Q: What does vdW-DF-C09 give for Na2BaP2 (I4/mmm)?
A: The average volume per atom is 24 Å³ per atom.

Task: estimate the vdW-DF3-opt1 result for Cs<sub>4</sub>Sr<sub>4</sub>AsPBi<sub>2</sub> (I4mm, no. 107).
Answer: average volume per atom 43 Å³ per atom

Task: estimate the BKS (force field) result for moganite (silicon(IV) oxide) (remark: doubtful).
Answer: average volume per atom 12 Å³ per atom
In experiments on SiO2 (C2/c), the volume is 12.67 Å³/atom (298 K, diffraction).

Task: estimate the PET-OMAD-S (machine-learned potential) result for NbPtGa (F-43m) (+2% uniaxial strain along [001]).
Answer: average volume per atom 18 Å³ per atom

Task: estimate the r2SCAN meta-GGA result for TiHfSi (P4/nmm, no. 129) (+0.8% strain applied along the [110] axis).
Answer: average volume per atom 17 Å³ per atom

Task: estimate the GGA-PBEsol result for AgKCsSb (Ama2, no. 40).
Answer: average volume per atom 37 Å³ per atom

Q: What does r2SCAN-L give for Cu<sub>4</sub>YCa (F-43m, no. 216)?
A: The average volume per atom is 17 Å³ per atom.

Task: estimate the B1WC result for InCa<sub>2</sub>KBr<sub>6</sub> (R3, no. 146).
Answer: average volume per atom 34 Å³ per atom

Task: estimate the HSE06 hybrid DFT result for Ti2ZnGa (P4/mmm).
Answer: average volume per atom 15 Å³ per atom

Task: estimate the GGA-PBEsol result for K3AlP2 (Ibam).
Answer: average volume per atom 28 Å³ per atom
In experiments on K3AlP2 (P-1), the volume is 29.67 Å³/atom (diffraction).

Q: What does r2SCAN meta-GGA give for Sc<sub>3</sub>GeSe<sub>2</sub> (Immm, no. 71)?
A: The average volume per atom is 21 Å³ per atom.

Q: What does PET-MAD-S 1.6 (machine-learned potential) give for LaBN<sub>2</sub> (R-3m, no. 166) ((10-10) plane strained biaxially by -0.75%)?
A: The average volume per atom is 17 Å³ per atom.
Experimentally, unstrained LaBN2 (P-1) has a volume of 12.64 Å³/atom (diffraction).

Q: What does HSE06 hybrid DFT give for Ga<sub>2</sub>CdHf (C2/m, no. 12)?
A: The average volume per atom is 18 Å³ per atom.

Task: estimate the DFT-LDA result for In<sub>2</sub>Ga<sub>4</sub>PSb<sub>5</sub> (P3m1, no. 156).
Answer: average volume per atom 28 Å³ per atom

Task: estimate the MS0 result for dimagnesium silicate (Cmc2<sub>1</sub>, no. 36) ((001) plane strained biaxially by +1.2%).
Answer: average volume per atom 9 Å³ per atom
Measurements on unstrained Mg2SiO4 (Pnma) find a volume of 10.34 Å³/atom (diffraction).

Task: estimate the MACE-MPA-0 (machine-learned potential) result for Cd<sub>2</sub>GeSe<sub>4</sub> (I-42m, no. 121) ((001) plane strained biaxially by +0.8%).
Answer: average volume per atom 30 Å³ per atom